lead cadmium telluride (PbCdTe$_{2}$) (P3m1) by revPBE (remark: doubtful: it includes the strain energy of another functional's geometry) => formation energy from the elements -0.38 eV/atom
WSSe (P-6m2) by DFT (r2SCAN) (remark: doubtful: it includes the strain energy of another functional's geometry) => formation energy from the elements -0.72 eV/atom
BaSi$_{2}$ (barium silicide) (P4$_{1}$32), lattice parameters set to SrSi$_{2}$ values by PET-OMat-S (machine-learned potential) => lowest optical phonon frequency at Γ (imaginary shown as negative) 62.36 cm^-1
Ga$_{3}$InSeS$_{3}$ (P3m1), -3% [0001] uniaxial strain by PBEsol+D3(BJ) => E$_{strained}$ − E$_{unstrained}$ 4.108 meV per atom, uniaxial stress σ (positive in tension) -1.950 GPa
ordered Ge$_{1.5}$Si$_{1.5}$N$_{4}$ (P-6) by GLLB-SC => effective mass of electrons 0.35 m0
MnFeCoNi5 (Pmm2), +1% biaxial strain in the (001) plane by DFT-PBEsol => lattice constant a 3.513 angstrom, b lattice parameter 3.566 angstrom, c 6.886 angstrom, volumetric mass density 8.917 g/cm³, average nearest-neighbour interatomic distance 2.447 angstrom, shortest Mn–neighbor distance in the first coordination shell 2.479 angstrom
GaScGeSiO$_{7}$ (P1), (001) plane strained biaxially by -2% by DFT (r2SCAN) => effective mass of electrons 0.49 m0
body-centered cubic niobium metal by DFT-PBEsol => near-Fermi-level density of states (DOS, window half-width ≈ 0.2 eV) 1.468 states/eV per atom, average band velocity magnitude at E$_{F}$ 5.773 10⁵ m/s, isotropic shear modulus μ (Hill approximation) 29.89 GPa, Young's modulus (Voigt–Reuss–Hill average) 85.05 GPa, stiffness matrix element C11 264.7 GPa, stiffness matrix element C12 143.1 GPa; vs expt.: shear modulus = 37.5 GPa (bcc, polycrystal, 298 K), Young's modulus = 104.9 GPa (bcc), C11 = 246 GPa (single crystal, 298 K, adiabatic), C12 = 134 GPa (single crystal, 300 K)
barium magnesium bismuth chloride (BaMgBiCl) (P4/nmm), at 0.5 gigapascals by MACE-MPA-0 (machine-learned potential) => atomic volume 36.3 Å³/atom
ordered Ge$_{0.5}$Sn$_{0.5}$O$_{2}$ (Pmn2$_{1}$) by DFT-PBE => computed direct gap E$_{g}$,dir 1.046 eV
ErNbC2 (R-3m) by DFT (r2SCAN) => magnetic moment 0.74 Bohr magnetons per atom
alpha-elemental gallium by PBE+D3 => near-Fermi-level density of states (DOS, window half-width ≈ 0.2 eV) 0.212 states/eV per atom
platinum nickel silicide (PtNiSi$_{2}$) (Pmc2$_{1}$) by PW91 => near-Fermi-level density of states (DOS, window half-width ≈ 0.2 eV) 0.246 states/eV per atom
silver yttrium bromide (Ag$_{3}$YBr$_{6}$) (Fm-3m) by MS2 (remark: doubtful: it includes the strain energy of another functional's geometry) => formation energy from the elements -0.65 eV/atom
AlCuAs$_{2}$P$_{2}$ (C2), (001) plane strained biaxially by -1.5% by LAK => computed direct gap E$_{g}$,dir 1.610 eV
MgCd2TeO6 (Fm-3m) by DFT (r2SCAN) => atomic volume 11.7 Å³/atom
indium gallium aluminum phosphide (In$_{2}$GaAl$_{2}$P$_{5}$) (R3m), +3.6% uniaxial deformation along [1-100], cell otherwise fixed by SevenNet-l3i5 (machine-learned potential) => E$_{strained}$ − E$_{unstrained}$ 10.48 meV per atom, uniaxial stress σ (positive in tension) 4.059 GPa
WC (tungsten monocarbide) (P6$_{3}$mc) by DFT-PBEsol => volumetric mass density 13.15 g/cm³, average nearest-neighbour interatomic distance 1.973 angstrom, lattice constant a 3.090 angstrom, c 5.981 angstrom, average of the 4 shortest interatomic distances from the C site 2.034 angstrom; vs expt.: WC (phase not stated): density = 15.6 g/cm³ (ceramic, hot-pressed, W2C second phase present, Archimedes water immersion)
Bi$_{2}$SeTe$_{2}$, nanosheet, ε$_{yy}$ = +2%, other strain components zero, y in-plane and ⊥ shortest lattice vector by DFT (r2SCAN) => effective mass of electrons 0.12 m0
AlGa$_{2}$NAs$_{2}$ (I-4m2) by PET-OMAD-S (machine-learned potential) => isotropic shear modulus μ (Hill approximation) 41.74 GPa, Young's modulus (Voigt–Reuss–Hill average) 108.2 GPa, stiffness matrix element C11 151.7 GPa, stiffness matrix element C12 44.68 GPa, stiffness matrix element C13 71.15 GPa, stiffness matrix element C33 119.5 GPa
hexagonal indium(III) nitride by LAK => lowest optical phonon frequency at Γ (imaginary shown as negative) 127.6 cm^-1
MgB$_{2}$SnO$_{6}$ (R-3) by DFT (LDA) => atomic volume 9.4 Å³/atom; vs expt.: volume = 9.55 Å³/atom (diffraction)
magnesium tantalum niobium oxide (MgTaNbO$_{6}$) (P-42$_{1}$m), -0.8% [001] uniaxial strain by DFT-PBEsol (remark: without LO-TO splitting) => maximum zone-center phonon frequency (no LO-TO splitting) 868 cm^-1
WGeV (I4mm) by PW91 => near-Fermi-level density of states (DOS, window half-width ≈ 0.2 eV) 0.961 states/eV per atom, average band velocity magnitude at E$_{F}$ 3.267 10⁵ m/s
ZnMgGeO$_{4}$ (I2$_{1}$2$_{1}$2$_{1}$), +1.2% [010] uniaxial strain by rigid-ion Morse (force field) => atomic volume 12.2 Å³/atom
cadmium manganese telluride (CdMn$_{2}$Te$_{3}$) (P3m1), +2% [0001] uniaxial strain by DFT-PBEsol => computed VBM–CBM gap 0.00 eV
Ti$_{2}$Ge$_{2}$TeO (P4mm), lattice parameters set to Zr$_{2}$Ge$_{2}$TeO values by DFT-PBE => average nearest-neighbour interatomic distance 2.615 angstrom, mean first-shell distance at the Ti site 2.716 angstrom
LaCo2As2 (I4/mmm), +3% biaxial strain in the (001) plane, other dimensions held by DFT-PBEsol => density of states at the Fermi level 0.504 states/eV per atom, spin polarization around the Fermi energy 4.96 %, maximum site-projected spin moment 0.858 μB, average in-plane stress (σ$_{xx}$ + σ$_{yy}$)/2 (tensile > 0) 7.876 GPa
Sc-Nb-Co-Sn compound ScNbCo$_{2}$Sn$_{2}$ (R3m) by DFT-PBEsol => computed VBM–CBM gap 0.00 eV
Ge$_{2}$Si$_{3}$C$_{3}$Sn$_{2}$ (R3m) by rev-vdW-DF2 => formation energy from the elements 0.32 eV/atom
Zr4SSe4Te3 (Pm) by PET-OMAD-S (machine-learned potential) (remark: doubtful: it includes the strain energy of another functional's geometry) => formation energy from the elements -1.08 eV/atom
MoWS$_{2}$Se$_{2}$ (Pm), (001) plane strained biaxially by -1.5% by HSE06@PBE => computed direct gap E$_{g}$,dir 1.831 eV; vs expt.: MoWS2Se2 (alloy, P63/mmc): optical gap = 1.74 eV (nanostructure, UV-Vis absorbance)